Q: What does MS2 give for CuRh$_{8}$ (space group I4/mmm) (at 4 GPa)?
A: The density of states N(E) averaged over approximately E$_{F}$ ± 0.2 eV is 1.545 states/eV per atom.

Q: What does r2SCAN give for ZnRh$_{4}$Zr$_{2}$Sc (space group R$\bar{3}$m) (+3% biaxial strain in the (11-20) plane)?
A: The c is 22.85 Å, the mass density is 8.771 g/cm^3, the ⟨d$_{NN}$⟩ is 2.710 Å, the smallest first-neighbour distance of zinc is 2.726 Å, the longest center-to-vertex distance in the Zn coordination polyhedron is 3.232 Å and the ε$_{⊥}$ (normal to the (11$\bar{2}$0) plane) is -3.657 %.

Task: estimate the SG4 result for Rb$_{2}$AsGeH (space group P2$_{1}$/m).
Answer: G$_{VRH}$ 8.83 GPa, Hill Young's modulus E$_{H}$ 23.18 GPa, polycrystalline Poisson's ratio ν (Hill average) 0.312, polycrystalline longitudinal elastic wave velocity v$_{l}$ 2.913 km/s and transverse wave speed c$_{T}$ in a polycrystalline solid 1.522 km/s

Q: What does LDA give for NiTi$_{7}$ (space group Im$\bar{3}$m)?
A: The theoretical E$_{g}$ is 0.00 eV.

Q: What does r2SCAN give for Bi$_{3}$Au$_{3}$Te$_{5}$Se (space group Cm)?
A: The polycrystalline Poisson's ratio ν (Hill average) is 0.329, the polycrystalline longitudinal elastic wave velocity v$_{l}$ is 2.144 km/s, the transverse wave speed c$_{T}$ in a polycrystalline solid is 1.083 km/s and the Debye temperature from elastic wave velocities is 114.9 K.

Task: estimate the r2SCAN result for TaNbRu3 (space group I4mm).
Answer: density of states N(E) averaged over approximately E$_{F}$ ± 0.4 eV 0.634 states/eV per atom and ΔE relative to the Cmcm configuration -0.472 meV atom⁻¹

Q: What does PET-OMat-S (machine-learned potential) give for HfNi6Ge6 (space group P6/mmm)?
A: The cell volume per atom is 13.6 Å³/atom.

Q: What does PET-OMat-S (machine-learned potential) give for beta-Cr2N (space group P-31m) (+2% uniaxial strain along [1-100])?
A: The cell volume per atom is 9.7 Å³/atom.
Experiment gives unstrained Cr2N (P-31m) a volume of 9.97 Å³/atom (diffraction).